Calculated properties

Sn₂Ge₃SiN₈ in Pm, no. 6 (+2% biaxial strain in the (001) plane) was studied in GGA-PBE (remark: doubtful), where its hole mass (harmonic mean over directions) equals 2.008 m_e.
Within rigid-ion Morse (force field), BaSrZr₂O₆ in Imm2, no. 44 is found to have a volume of 14.5 Å³ per atom.
LiScCoH₅ in P4/nmm, no. 129 (-3% biaxial strain in the (001) plane) was studied in PET-OMat-S (machine-learned potential), where its lowest optical phonon at the zone centre (negative if imaginary) equals 159.8 cm⁻¹.
Experimentally, ZrPtGe (Pnma) at ambient pressure has a volume of 16.91 Å³/atom (295 K, diffraction). Within LDA, ZrPtGe in F-43m, no. 216 (at 2 GPa) is found to have a volume of 18.5 Å³ per atom.
Within MEAM (force field), Mn₂Fe₃ in Fmmm, no. 69 (+1.2% uniaxial strain along [010]) is found to have a volume of 12.0 Å³ per atom.
TaNb2B2 in P4/mbm (+4.5% biaxial strain in the (001) plane, other dimensions held) was studied in r²SCAN, where its density of states within about 0.2 eV of the Fermi level equals 0.317 states/eV per atom, its energy relative to the unstrained cell equals 91.86 meV/atom and its mean in-plane stress, positive in tension equals 23.36 GPa.
Experiment gives Ni3Si (Pm-3m) a density of 7.857 g/cm³ (X-ray). Within GGA-PBEsol, trinickel silicide in Fm-3m, no. 225 is found to have a density of 8.106 g/cm³, a mean distance to the nearest neighbour of 2.386 Å, a lattice constant a of 5.510 Å and a mean distance from the Ni site to its 8 nearest neighbours of 2.386 Å.
In the lab, Ba0.5Sr0.5TiO3 (alloy, Pm-3m) shows an optical gap of 3.96 eV (film). Within BLYP, BaSrTi2O6 in Fm-3m is found to have a calculated band gap of 1.87 eV.
Within GFN1-xTB (tight binding), SnSi₂Ge₃ in P3m1, no. 156 (remark: without LO-TO splitting) is found to have a highest zone-center phonon of 340 cm⁻¹.
Within GGA-PBEsol, Ti₂Si₃C₅ in P3m1, no. 156 (at 8 GPa) is found to have an electron effective mass of 0.65 electron masses.
MgZnCl4 in Cmmm was studied in PBE+D3, where its hole mass (harmonic mean over directions) equals 1.470 m_e.
In the lab, GaAs (F-43m) shows a formation enthalpy of -71 kJ/mol, or -0.368 eV/atom (298 K). Within r²SCAN, gallium arsenide in P6₃/mmc, no. 194 is found to have a formation energy of 0.00 eV per atom.
AuAsP₂O₇ in C2, no. 5 (on the lattice of AuSbP2O7) was studied in GGA-PBEsol (remark: doubtful), where its hole mass (harmonic mean over directions) equals 2.448 m_e.
Within PBE+D3(BJ), PbSnAs₂ in R3m, no. 160 (-1.6% biaxial strain in the (0001) plane) is found to have a strain normal to the (0001) plane of 0.898 %.
Zn₂STe in P6₃mc, no. 186 was studied in r²SCAN, where its volume equals 23.7 Å³ per atom.
Within PBE+D3(BJ), SnCdTe₂ in R3m, no. 160 is found to have a volume of 34.5 Å³ per atom.
Within PET-MAD-S 1.6 (machine-learned potential), Y₂ScAlN₄ in R3m, no. 160 is found to have a volume of 12.2 Å³ per atom.
Ni₄GeSi₃ in R3, no. 146 (-1.2% uniaxial strain along [1-100]) was studied in LDA, where its lattice constant c equals 7.868 Å, its density equals 7.221 g/cm³, its mean distance to the nearest neighbour equals 2.340 Å, its shortest distance from Si to its first shell of neighbours equals 2.316 Å, its longest distance from Si to its first shell of neighbours equals 2.825 Å and its mean transverse strain equals 0.439 %.
Within r²SCAN, WMoGeSi₃ in P4mm, no. 99 (-2% biaxial strain in the (001) plane) is found to have a density of states within about 0.2 eV of the Fermi level of 0.101 states/eV per atom, an energy relative to the unstrained cell of 17.93 meV/atom and a mean in-plane stress, positive in tension of -10.66 GPa.
Within GGA-PBEsol, sodium bismuth sulfide in R-3m, no. 166 (remark: without LO-TO splitting) is found to have a highest zone-center phonon of 253 cm⁻¹.
AlIn₅As₆ in Cm, no. 8 was studied in GGA-PBEsol, where its shortest distance from In to its first shell of neighbours equals 2.609 Å and its longest distance from In to its first shell of neighbours equals 2.648 Å.
nickel orthotitanate in Fd-3m, no. 227 (at 10 GPa) was studied in MACE-MPA-0 (machine-learned potential), where its volume equals 10.2 Å³ per atom.
Within PBE+rVV10L, Rb₂K₃Cl₅ in C2/m, no. 12 is found to have a calculated smallest direct gap of 5.211 eV.
RbCdBr3 in P63mc was studied in GGA-PBEsol, where its electron effective mass equals 0.30 electron masses.
Within HSE06@PBE, Cs4InNbBr12 in R-3m (+1.6% uniaxial strain along [11-20]) is found to have a calculated smallest direct gap of 2.059 eV.
OsFeNi6 in C2/m (-1.5% biaxial strain in the (001) plane) was studied in GGA-PBE, where its volume equals 11.2 Å³ per atom.
Within PET-MAD-S 1.6+D3(BJ) (machine-learned potential), GeC₇ in P-43m, no. 215 (+0.5% biaxial strain in the (001) plane) is found to have an energy relative to the unstrained cell of 0.878 meV/atom and a mean in-plane stress, positive in tension of 3.973 GPa.
TiSnS₃Se in P3m1, no. 156 (-4.5% biaxial strain in the (0001) plane, other dimensions held) was studied in PET-OMat-S+D3(BJ) (machine-learned potential), where its energy relative to the unstrained cell equals 46.16 meV/atom and its mean in-plane stress, positive in tension equals -8.446 GPa.
PtPd2Ni5Si8 in Pm (-1.5% biaxial strain in the (100) plane) was studied in r2SCAN+rVV10, where its density of states within about 0.4 eV of the Fermi level equals 0.252 states/eV per atom.
HfSSe in C2/m, no. 12 (at 3 GPa) was studied in PET-MAD-S 1.6+D3(BJ) (machine-learned potential) (remark: without LO-TO splitting), where its highest zone-center phonon equals 315 cm⁻¹.
In the lab, SrO (Fm-3m) shows a longitudinal speed of sound of 5.674 km/s (300 K, Hill average of single-crystal elastic constants), a transverse speed of sound of 3.423 km/s (rock salt, single crystal, 298 K, Hill average from single-crystal constants, ultrasonic pulse) and a Debye temperature of 438.5 K (rock salt, 296 K, from elastic constants, Hill average of single-crystal elastic constants, ultrasonic pulse). NaCl-type strontium oxide was studied in PET-MAD-S 1.6+D3(BJ) (machine-learned potential), where its longitudinal speed of sound in a polycrystal equals 5.877 km/s, its transverse speed of sound in a polycrystal equals 3.477 km/s and its elastic Debye temperature equals 445.9 K.
BiPb₂NbO₆ in P4/mmm, no. 123 was studied in r²SCAN, where its volume equals 15.2 Å³ per atom.